DFT results

| crystal | symmetry | case | theory | result | lab value |
|---|---|---|---|---|---|
| K4HgCS | R3m | +1% biaxial strain in the (0001) plane | DFT-PBE | elastic strain energy 0.905 meV per atom; mean in-plane stress σ∥ (positive = tensile) 0.455 GPa | - |
| CoNiBr4 | - | two-dimensional structure | DFT-HSE06 | ionization energy 7.37 eV | - |
| orthorhombic AgCoVO4 | Pnma | - | PBE+U | E_f -1.63 eV/atom | - |
| tetragonal BaMnGe | P4/nmm | biaxially strained by -0.8% in the (001) plane | DFT-PBE | mean atomic volume 29.5 Å^3/atom | unstrained BaMnGe (P4/nmm): volume = 26.73 Å³/atom (diffraction) |
| W2TiVS8 | Pmm2 | - | PBE+D3(BJ) | average DOS within approximately ±0.4 eV of the Fermi level 0.474 states/eV per atom | - |
| monoclinic SnSi2Ge3 | Cm | ordered Cm structure with 44% unlike-atom pairs | DFT-PBEsol | E_f 0.07 eV/atom | - |
| orthorhombic La2Cl3I3 | Amm2 | under uniaxial strain of +0.75% in the [100] direction | PBE+D3(BJ) | mean atomic volume 31.6 Å^3/atom | - |
| orthorhombic GaAl2P3 | Imm2 | at the lattice parameters of GaAl2As3 | DFT-PBEsol | lowest Γ-point phonon frequency excluding acoustic modes (imaginary reported as negative) 116.8 cm-1; average electronic part of the relative permittivity 9.642 | - |